rhombohedral TiTaCN [R3m], phosphorus-for-carbon substitution (P$_{C}$), sublattice concentration 1/7
functional: r²SCAN
substitution energy: 2.37 eV

rhombohedral ScInAl$_{2}$O$_{6}$ [R3], neutral vacancy on the indium sublattice (V$_{In}$), supercell size: 40 atoms, reference: pure elements
functional: GGA-PBEsol
E$_{form}$: 8.21 eV

monoclinic Ga$_{3}$Al$_{2}$As$_{4}$Sb [Cm], lead-for-gallium substitution (Pb$_{Ga}$) (site 1 of 3), sublattice concentration 1/9
functional: r2SCAN+rVV10
remark: doubtful
total magnetic moment per cell: 0.111 μ_B
maximum site-projected spin moment: 0.014 μ_B

thortveitite-type cadmium pyroarsenate [C2/m], chlorine-for-oxygen substitution (Cl$_{O}$) (site 2 of 3), sublattice concentration 1/21
functional: PW91
substitution energy: 1.05 eV

beta-quartz germanium oxide [P6$_{2}$22]
functional: GGA-PBEsol
cell volume per atom: 16.4 A^3/atom
experiment: GeO2 (P42/mnm): volume = 9.23 Å³/atom (diffraction)

orthorhombic Ga$_{4}$AlP$_{5}$ [Imm2], (100) surface plane, film 7.8 angstroms in thickness
functional: SCAN
conduction band minimum below the vacuum level: 4.13 eV

monoclinic Sn$_{2}$S$_{3}$Se [Cm], 2D form, N = 2 layers
functional: DFT-LDA
hole effective mass (harmonic mean over directions): 0.451 m_e

trigonal lithium metaaluminate (LiAlO$_{2}$) [P3m1], magnesium-for-aluminum substitution (Mg$_{Al}$), sublattice concentration 1/9
functional: GGA-PBEsol
total magnetic moment per cell: 0.999 μ_B
maximum site-projected spin moment: 0.281 μ_B